Simulation summary

Calculations on ordered Ga₀.₅Al₀.₅N in P3m1 (-2% biaxial strain in the (0001) plane) with PBE+D3 yield a volume of 10.7 A^3/atom.
Calculations on ordered Mg₀.₆Zn₀.₄O in R-3m (at 2 GPa) with DFT-PBE yield a cell length a of 3.017 Å, a unit cell dimension c of 36.95 Å, a ρ of 4.850 g/cm^3, an average distance from each atom to its closest neighbor of 2.125 Å, a shortest O–neighbor distance in the first coordination shell of 2.107 Å and a longest O–neighbour distance in the first coordination sphere of 2.160 Å.
Calculations on rock-salt titanium(IV) carbide in Fm-3m (at 12 GPa) with DFT (LDA) (remark: without LO-TO splitting) yield an ω_max(Γ) of 592 cm-1.
Calculations on ordered In₀.₅Ga₀.₅N in P-4m2 (+3% uniaxial strain along [110]) with PBE+D4 yield an E(ε) − E(0) of 4.273 meV atom⁻¹ and a σ_uniaxial (tensile > 0) of 3.651 GPa.
Calculations on Ni₂RuTa in P4/mmm with DFT-PBE yield a compression modulus of 237 GPa.
Calculations on orthorhombic lanthanum orthotantalate (+3% biaxial strain in the (001) plane) with DFT-PBE (remark: doubtful) yield an orientationally averaged effective hole mass (harmonic average) of 3.229 mₑ.
Calculations on zinc telluride (ZnTe) (+1.5% biaxial strain in the (001) plane, other dimensions held) with GW (G₀W₀@PBE) yield a calculated direct gap E_g,dir of 1.741 eV. In experiments on unstrained ZnTe (F-43m), the band gap is 2.39 eV (2 K).
With DFT-PBEsol, we obtain for ordered Si₀.₅Ge₀.₂₅Sn₀.₂₅ in R3m (-2.4% biaxial strain in the (0001) plane) a lattice strain Δd/d_0 of the (0001) planes of 1.303 %.
Calculations on Al₂CoRu in I4/mmm (+2% uniaxial strain along [100], other dimensions held) with revPBE (remark: doubtful) yield a mean density of states in a window of roughly ±0.2 eV centred on E_F of 0.513 states/eV per atom.
With DFT-PBE, we obtain for GeO₆Si₂ in C222 (-1.5% biaxial strain in the (001) plane, other dimensions held) (remark: doubtful) an orientationally averaged effective hole mass (harmonic average) of 2.699 mₑ.
With DFT (LDA), we obtain for zinc-blende Si₀.₅Ge₀.₅ in F-43m (+2% uniaxial strain along [111], other dimensions held) an orientationally averaged effective hole mass (harmonic average) of 0.126 mₑ, an E(ε) − E(0) of 4.657 meV atom⁻¹ and a σ_uniaxial (tensile > 0) of 3.574 GPa.
Calculations on K in Im-3m with r²SCAN+D4 yield a volume of 75.1 A^3/atom. Experiment gives it a volume of 72.23 Å³/atom (78 K, diffraction).
Calculations on C₄HfWZr₂ in Cm (+1% uniaxial strain along [001]) with DFT-PBEsol yield a cell length a of 10.68 Å, a b of 3.212 Å, a unit cell dimension c of 5.629 Å, a ρ of 10.36 g/cm^3, an average distance from each atom to its closest neighbor of 2.243 Å and a shortest C–neighbor distance in the first coordination shell of 2.213 Å.
Calculations on zinc-blende carborundum with DFT-PBEsol yield a calculated bandgap of 1.24 eV. When SiC (F-43m) is measured, the band gap is 2.36 eV (3C, 300 K).
With DFT-PBE, we obtain for Ba₂O₅Sb₂ in P2₁/c (+1% biaxial strain in the (001) plane) an effective mass of electrons of 0.56 mₑ.
With DFT-r2SCAN, we obtain for Al₃Cd₂GaS₈ in C2 (+4.5% biaxial strain in the (010) plane) an E(ε) − E(0) of 12.01 meV atom⁻¹ and a ⟨σ_∥⟩ (tension positive) of 1.873 GPa.